Simulation summary

According to HISS, the (100) face of TaRhNiZn [I-4m2] (3.9 Å slab) has a theoretical band gap of 0.0 eV.
At the DFT (LDA) level, InAl3AsSb3 [Pm] shows a theoretical band gap of 0.2 eV.
According to DFT-HSE06, the (010) face of Pd3Au4Cu [C2/m] (8.0 Å slab) has a theoretical band gap of 0.0 eV.
According to DFT-HSE06, the (001) face of GeSi2 [Pmna] (8.3 Å film with H-terminated surfaces) has a theoretical band gap of 2.0 eV.
At the r²SCAN+SOC level, the (100) face of La5P4Sb [C2/m] (18.6 Å slab) shows a theoretical band gap of 0.0 eV.
According to DFT-r2SCAN, Ag8Al3 [C2/m] has a theoretical band gap of 0.0 eV.
At the DFT-HSE06 level, the (11-20) face of PtCuAl [P-3m1] (6.4 Å slab) shows a theoretical band gap of 0.0 eV.
At the DFT-PBEsol level, the (001) surface of Cr2As [P4/nmm] (6.2 Å film) (remark: doubtful) shows a theoretical band gap of 0.0 eV.
According to DFT (LDA), the (100) face of Ni3Sn2Sb [Cmcm] (17.7 Å slab) has a theoretical band gap of 0.0 eV.
According to rVV10, a sheet of AuInTe2 [Pccm] (2 layers) has a theoretical band gap of 0.8 eV.
At the MS0 level, Ag4AlGa [Pm] (remark: doubtful: the cell isn't fully relaxed) shows a theoretical band gap of 0.0 eV.
According to HISS, the (001) face of YAgS2 [P-421m] (8.2 Å slab) has a theoretical band gap of 3.5 eV.
At the DFT-HSE06 level, CoPd5Cu6Sn4 [Fmmm] shows a theoretical band gap of 0.0 eV.
Experiment gives Au4Al (P213) a band gap of 0 eV (a metal, no gap). At the optB86b-vdW level, Au4Al [Cmmm] shows a theoretical band gap of 0.0 eV.
At the DFT-HSE06 level, the (100) face of BaZn2AlSn [I4mm] (9.2 Å slab) shows a theoretical band gap of 0.0 eV.
According to DFT-PBEsol, the (10-10) face of Mg3RhAg2 [P-3m1] (7.8 Å slab) has a theoretical band gap of 0.0 eV.
As measured, Li2TeS3 (P21/c) has an optical gap of 1.95 eV (at an unstated temperature, from the optical absorption spectrum). At the DFT-HSE06 level, Li2TeS3 [P21/c] shows a theoretical band gap of 1.2 eV.
At the DFT-r2SCAN level, BiGaO3 [Pnma] shows a theoretical band gap of 3.4 eV.
At the DFT-HSE06 level, the (010) surface of Al2BAs3 [Imm2] (11.4 Å film) shows a theoretical band gap of 1.3 eV.
As measured, Ba2IrO4 (I4/mmm) has a band gap of 0.11 eV (film, 295 K, optical absorption edge). According to DFT-HSE06, the (100) face of Ba2IrO4 [I4/mmm] (8.0 Å slab) has a theoretical band gap of 0.0 eV.
At the revM06 level, Cs4K3RbHg4Te4 [P222] shows a theoretical band gap of 3.6 eV.
According to rev-vdW-DF2, Sc2HfZr5N8 [I4/mmm] has a theoretical band gap of 0.0 eV.
According to DFT-HSE06, the (100) surface of WMo2O6 [P42/mnm] (4.9 Å film) has a theoretical band gap of 0.0 eV.
At the HSE03 level, the (10-10) face of RhZn2Al6 [P-62m] (6.1 Å slab) shows a theoretical band gap of 0.0 eV.